FeI2, atomically thin sheet, +1% uniaxial strain along a shortest lattice vector | DFT (PBEsol) | density of states within about 0.2 eV of the Fermi energy: 1.141 states/eV per atom | spin polarization near E_F: -98.01 % | largest single-site spin moment (m_max): 3.361 Bohr magnetons | ΔE vs. the undeformed cell: 0.515 meV atom⁻¹ | uniaxial stress as force per unit width (positive for tension): 0.353 N/m
ordered Sn0.125Ge0.125Si0.75 (Cm), Cm order with 50% unlike pairs | MS2 (remark: doubtful: it includes the strain energy of another functional's geometry) | formation energy: 0.11 eV per atom
In2Si2O7 (C2/m), +2% biaxial strain in the (001) plane | DFT (PBEsol) | ΔE vs. the undeformed cell: 5.765 meV atom⁻¹ | mean in-plane normal stress in the tension-positive convention: 3.934 GPa
Pb2HfTiO6 (Pmm2) | PBEsol+U | CBM effective mass: 0.30 m0
NaAuSe (P4/nmm) | WC | formation energy: -0.46 eV per atom
Ga2Pt3Zn3 (Pmm2), on the lattice of Pt3Cd3Ga2 | DFT (PBEsol) | density of states within about 0.2 eV of the Fermi energy: 0.347 states/eV per atom
pyrochlore Mn2O7Y2, -2.25% uniaxial strain along [001] | DFT (PBEsol) (remark: doubtful) | CBM effective mass: 1.10 m0
AuBiPdSn (P3m1) | DFT (PBE) | density of states within about 0.2 eV of the Fermi energy: 0.431 states/eV per atom | mean magnitude of the group velocity on the Fermi surface: 8.904 10⁵ m/s
NiN6H12O4 (C2/m), +3.6% uniaxial strain along [010] | r²SCAN+rVV10 | net spin moment: 0.09 Bohr magnetons per atom
half-Heusler ScNiSb (F-43m) | DFT (PBEsol) | calculated electronic band gap: 0.26 eV [expt.: band gap 0.38 eV (Arrhenius fit of resistivity)]
ordered W0.5Mo0.5N (P-3m1), -3% uniaxial strain along [1-100] | DFT (PBE) | average volume per atom: 10.0 Å³/atom
Mo2Ta2W (C2/m), +1% biaxial strain in the (001) plane | DFT (PBEsol) | length of lattice vector a: 13.21 angstrom | length of lattice vector b: 4.541 angstrom | c-axis lattice parameter: 2.754 angstrom | ρ_calc: 14.97 g/cm³ | average distance from each atom to its closest neighbor: 2.752 angstrom | shortest Mo–neighbor distance in the first coordination shell: 2.750 angstrom
NbMo2ReS8 (P-6m2) | PBE+D3(BJ) | length of lattice vector a: 3.201 angstrom | c-axis lattice parameter: 23.71 angstrom | ρ_calc: 5.742 g/cm³ | average distance from each atom to its closest neighbor: 2.412 angstrom | shortest Mo–neighbor distance in the first coordination shell: 2.409 angstrom | distance from Mo to its farthest first-shell neighbor: 2.415 angstrom
KO3RbSn2 (R-3m) | GLLB-SC | calculated electronic band gap: 2.25 eV
GeMoSi5W2 (Cm), -0.75% biaxial strain in the (001) plane | PET-OMAD-S (machine-learned potential) | average volume per atom: 13.4 Å³/atom
YInAlN3 (Imm2) | PET-OMAD-S (machine-learned potential) | formation energy: -0.87 eV per atom
FeNiPdPt (Pmmm), +2.4% biaxial strain in the (100) plane | DFT (PBEsol) | distance from Pd to its farthest first-shell neighbor: 2.750 angstrom | strain component in the direction normal to (100): -3.087 %
ordered AlAs0.25Sb0.75 (Amm2) | DFT (PBEsol) (remark: without LO-TO splitting) | highest phonon wavenumber at q = 0 (without LO–TO splitting): 348 cm⁻¹
AlAs2Ga4P3 (R3m) | AM05 | formation energy: -0.39 eV per atom
Cd3MgO7Zn3 (Cm), +1.6% uniaxial strain along [001] | DFT (PBE) | harmonic mean of the directional hole effective masses: 0.263 m0 | ΔE vs. the undeformed cell: 1.325 meV atom⁻¹ | σ (uniaxial, tension positive): 2.078 GPa
Hf2MoN3 (Immm) | DFT (PBE) | ρ_calc: 12.14 g/cm³ | average distance from each atom to its closest neighbor: 2.220 angstrom | length of lattice vector a: 3.155 angstrom | length of lattice vector b: 4.487 angstrom | c-axis lattice parameter: 9.562 angstrom | average distance from the Hf site to its 6 nearest neighbors: 2.230 angstrom
ordered Cd0.5Zn0.5S (P-4m2) | DFT (PBE) | calculated electronic band gap: 1.48 eV
ordered Al0.25Ga0.75N (P3m1), -1.5% uniaxial strain along [11-20] | DFT (PBE) | harmonic mean of the directional hole effective masses: 0.526 m0
face-centered cubic Pt | r2SCAN meta-GGA | density of states within about 0.2 eV of the Fermi energy: 1.770 states/eV per atom | mean magnitude of the group velocity on the Fermi surface: 4.215 10⁵ m/s
AgAs2CuLi4 (R3m) | HSE06 hybrid DFT | calculated electronic band gap: 0.69 eV
CoIrRu (P3m1), +2% uniaxial strain along [11-20] | r2SCAN meta-GGA | density of states within about 0.4 eV of the Fermi energy: 1.050 states/eV per atom | largest single-site spin moment (m_max): 1.889 Bohr magnetons
Ba2O6TiZr (P4/mmm), +2% uniaxial strain along [110], other dimensions held | DFT-LDA | calculated electronic band gap: 1.75 eV [expt.: unstrained Ba2O6TiZr (alloy, Pm-3m): band gap 3.3 eV (diffuse reflectance)]
HfNb2O9Pb3 (Cmmm), at 6 GPa | SevenNet-0 (machine-learned potential) | average volume per atom: 13.6 Å³/atom
ordered W0.5Mo0.5O3 (P4/mmm), at 5 GPa | DFT (PBEsol) | average volume per atom: 13.4 Å³/atom
MoSi2 (Fm-3m) | LDA (VWN)+SOC | calculated electronic band gap: 0.00 eV
GaN2Y (I41/amd) | GLLB-SC | calculated electronic band gap: 3.38 eV
K2TaNbO6 (R3m), at 4 GPa | WC (remark: doubtful) | CBM effective mass: 0.38 m0